Within SevenNet-l3i5 (machine-learned potential), AsBi<sub>3</sub>Ga<sub>4</sub> (Amm2, #38) (cell parameters taken from Ga<sub>4</sub>AsSb<sub>3</sub>) is found to have a lowest zone-center optical phonon frequency (negative if imaginary) of 11.99 cm-1.
Within DFT-r2SCAN, Sc3BPb (Pm-3m) is found to have a lowest zone-center optical phonon frequency (negative if imaginary) of 108.4 cm-1.
montroydite (HgO) (Pnma) (+1.5% shear strain between [001] and [100]) was studied in PBE+D3(BJ), where its lowest zone-center optical phonon frequency (negative if imaginary) equals 35.56 cm-1, its direction-averaged optical dielectric constant equals 6.159 and its long-wavelength index of refraction (isotropic average) equals 2.482. As measured, unstrained HgO (yellow, Pnma) has a refractive index of 2.37.
Within PET-OMAD-S+D3(BJ) (machine-learned potential), Ga<sub>3</sub>InSe<sub>3</sub>Te (P3m1, #156) ((0001) biaxial strain, ε = +1.5%) is found to have a lowest zone-center optical phonon frequency (negative if imaginary) of 22.60 cm-1.
V<sub>4</sub>GaTe<sub>8</sub> (vanadium gallium telluride) (F-43m, #216) was studied in SevenNet-0 (machine-learned potential), where its lowest zone-center optical phonon frequency (negative if imaginary) equals 60.05 cm-1.
WNb<sub>2</sub>VO<sub>8</sub> (tungsten niobium vanadium oxide) (Pm, #6) was studied in PET-OMat-S (machine-learned potential) (remark: doubtful: it relaxed to a cell whose proportions differ from the given one's by over 8%), where its lowest zone-center optical phonon frequency (negative if imaginary) equals 38.33 cm-1.
Within DFT-PBE, Sc5InN6 (P2/m) is found to have a lowest zone-center optical phonon frequency (negative if imaginary) of 119.8 cm-1.
LaLuS<sub>3</sub> (lanthanum lutetium sulfide) (P2<sub>1</sub>/m, #11) was studied in MACE-MPA-0+D3(BJ) (machine-learned potential), where its lowest zone-center optical phonon frequency (negative if imaginary) equals 55.15 cm-1.
Within PET-OMat-S (machine-learned potential), ClNRb<sub>4</sub> (C2/m, #12) (remark: doubtful: it relaxed to a cell whose proportions differ from the given one's by over 8%) is found to have a lowest zone-center optical phonon frequency (negative if imaginary) of 39.88 cm-1.
Within DFT-PBE, Mg3HgO4 (Cmmm) (-2.25% biaxial strain in the (100) plane, other dimensions held) is found to have a lowest zone-center optical phonon frequency (negative if imaginary) of 93.84 cm-1.
Within DFT-r2SCAN, In<sub>2</sub>AlAs<sub>3</sub> (indium aluminum arsenide) (I-4m2, #119) ((110) biaxial strain, ε = -3.6%) is found to have a lowest zone-center optical phonon frequency (negative if imaginary) of 49.68 cm-1.
Within DFT-PBE, MgAgP (magnesium silver phosphide) (Pnma, #62) ((001) biaxial strain, ε = +1.5%) is found to have a lowest zone-center optical phonon frequency (negative if imaginary) of -27.97 cm-1.
SnP3 (R-3m) (at 8 GPa) was studied in PET-MAD-S 1.6 (machine-learned potential), where its lowest zone-center optical phonon frequency (negative if imaginary) equals 80.87 cm-1.
Within DFT-PBE, BBe<sub>2</sub>F<sub>2</sub>O<sub>3</sub>Rb (R32, #155) is found to have a lowest zone-center optical phonon frequency (negative if imaginary) of 71.25 cm-1, a direction-averaged optical dielectric constant of 2.187, a long-wavelength index of refraction (isotropic average) of 1.479 and an optical anisotropy Δn (n<sub>e</sub> − n<sub>o</sub>) of -0.081. Experiment gives it a size of the birefringence of 0.078 (at 400 nm).
BiSb<sub>5</sub>Te<sub>6</sub> (P3m1, #156) was studied in PET-OMAD-S+D3(BJ) (machine-learned potential), where its lowest zone-center optical phonon frequency (negative if imaginary) equals 27.43 cm-1.
Within PW91, Ca<sub>2</sub>HN (P-3m1, #164) is found to have a lowest zone-center optical phonon frequency (negative if imaginary) of 179.3 cm-1.